crystal; space group; experiment; functional; result
antifluorite Li₂O; -; C44 = 59 GPa (300 K, inelastic neutron scattering); r²SCAN; "elastic stiffness c33 217 GPa; elastic stiffness c44 61.5 GPa; elastic stiffness c66 61.5 GPa"
D024 ZrPd₃; -; volume = 15.74 Å³/atom (diffraction); PET-MAD (a learned potential that was trained on r2SCAN), at its own relaxed structure and not DFT's; atomic volume 16 Å³ per atom
Be₂SiO₄; R3̄; formation enthalpy = -2149.3 kJ/mol (298.15 K); PET-OMATPES (a learned potential that was trained on r2SCAN), at its own relaxed structure and not DFT's; formation enthalpy -3.0 eV/atom
cubic NiCr₂O₄; -; formation enthalpy = -1375.7 kJ/mol (cubic, 298 K); LAK; formation enthalpy -2.2 eV/atom
LuIr₂; Fd3̄m; -; RPBE; formation enthalpy -0.8 eV/atom
Sc₅Ge₃; P6₃/mcm; -; MS2; formation enthalpy -0.9 eV/atom
beta-Na₂S₂; -; Na2S2 (R-3m): volume = 26.23 Å³/atom (diffraction); LAK; atomic volume 22 Å³ per atom
Bi₄Si₃O₁₂; I4̄3d; -; PBE+D3; "elastic stiffness c33 143 GPa; elastic stiffness c44 49.8 GPa; elastic stiffness c66 49.8 GPa"
β-FeSe; P4/nmm; formation enthalpy = -75.3 kJ/mol (298 K); LAK; formation enthalpy -0.4 eV/atom
LaOBr; P4/nmm; -; optB88-vdW; formation enthalpy -3.2 eV/atom
BaMgF₄; Cmc2₁; BaMgF4 (Cmc21): static permittivity = 10 (film); r2SCANh; static relative permittivity 10
USi₃; Pm3̄m; volume = 16.44 Å³/atom (diffraction); HSE06+D3; atomic volume 15 Å³ per atom
beta-PbO₂; P4₂/mnm; a = 4.941, c = 3.374 Å (plattnerite); optB88-vdW; "a-axis length 5.045 Å; unit-cell edge length c 3.463 Å"
tetragonal BiOCl; P4/nmm; band gap = 3.44 eV (tetragonal, powder, UV-vis diffuse reflectance); r2SCAN+D3; theoretical bandgap 3.0 eV
C15 NbCr₂; -; -; vdW-DF-cx; net spin moment 0.0 Bohr magnetons per atom
Na₂WO₄; Fd3̄m; -; MS2; theoretical smallest direct band-gap energy Eg,dir 5.37 eV